DFT results

WOCl<sub>4</sub> [I4]; SCAN; lattice constant a: 8.706 Å; lattice constant c: 3.939 Å; vs expt.: a = 8.48, c = 3.99 Å
β-GaS [P63/mmc]; RPBE (remark: it relaxed far from the starting structure); volume: 28.1 Å³ per atom; vs expt.: volume 21.57 Å³/atom (diffraction)
KB<sub>6</sub> [Pm-3m]; SCAN; lattice constant a: 4.199 Å; vs expt.: a = 4.233 Å (cubic)
apatite Ca<sub>5</sub>(PO<sub>4</sub>)<sub>3</sub>F; rVV10; calculated band gap: 5.33 eV
Be4Si2O7(OH)2 [Cmc21]; SCAN; bulk modulus: 66 GPa; vs expt.: bulk modulus 70 GPa (bertrandite, single crystal, isothermal, static compression)
YCu2 [Imma]; r2SCAN0; volume: 18.0 Å³ per atom; vs expt.: volume 18.07 Å³/atom (diffraction)
ErAu [Pm-3m]; vdW-DF-cx; formation energy: -0.92 eV per atom
BaPd(IO<sub>3</sub>)<sub>4</sub> [P1]; DFT-PBE; volume: 18.1 Å³ per atom; vs expt.: volume 16.60 Å³/atom (293 K, diffraction)